## trigonal indium gallium selenide InGaSe₂ in P3m1, 2D slab, 3 layers
HSE06@PBE results
theoretical minimum vertical band gap: 1.463 eV

## MgCO3 in Pnma
DFT (PBE) results
theoretical minimum vertical band gap: 4.554 eV

## In5P3As2 in I-4m2, (100) surface, 4.3 Å film
DFT (PBE) results
theoretical minimum vertical band gap: 1.550 eV
lab value: In5P3As2 (alloy, F-43m): band gap = 0.93 eV (film, 4 K, photoluminescence)

## orthorhombic tungsten molybdenum oxide WMoO₆ in Pmc2₁
DFT-LDA results
theoretical minimum vertical band gap: 2.262 eV

## orthorhombic strontium phosphide Sr₃P₄ in Fdd2, (010) facet, 4.3 Å film
PBE0@PBE results
theoretical minimum vertical band gap: 2.720 eV

## B-Ta₂O₅, (001) facet, 5.4 Å film
HSEsol results
theoretical minimum vertical band gap: 4.186 eV
lab value: bulk Ta2O5 (Amm2): band gap = 4.0 eV (powder, diffuse reflectance)

## trigonal magnesium zinc oxide MgZnO₂ in P3m1, (112̄0) facet, 8.2 Å film
HSE06+D3(BJ) results
theoretical minimum vertical band gap: 3.702 eV
lab value: MgZnO2 (alloy, P63mc): band gap = 4.5 eV (film)

## wurtzite ZnS in P6₃mc, (101̄0) facet, 9.8 Å film
HSE06@PBE results
theoretical minimum vertical band gap: 3.510 eV
lab value: bulk ZnS (2H, P63mc): band gap = 3.91 eV (2 K, gap at Gamma)

## cristobalite-type GeO₂ in P4₁2₁2
HSE06@PBE results
theoretical minimum vertical band gap: 5.420 eV
lab value: GeO2 (rutile, P42/mnm): band gap = 4.68 eV (10 K, optical absorption)

## trigonal aluminum gallium nitride AlGaN₂ in P3m1, (112̄0) facet, 7.9 Å film
DFT (PBEsol) results
theoretical minimum vertical band gap: 2.149 eV

## hexagonal Na₃Bi in P6₃/mmc, (0001) facet, 9.6 Å film
DFT (PBEsol) results
remark: doubtful: the gap is so narrow that the bands may be crossed or inverted
theoretical minimum vertical band gap: 0.117 eV
lab value: Na3Bi (bilayer (two triple layers), (001) oriented, P63/mmc): band gap = 0.41 eV (few layers, film, 2 layers, 5 K, scanning tunnelling spectroscopy)

## monoclinic Ge₄S₂SeTe in Pm, 2D slab, 1 layer
HSE06@PBE results
theoretical minimum vertical band gap: 1.611 eV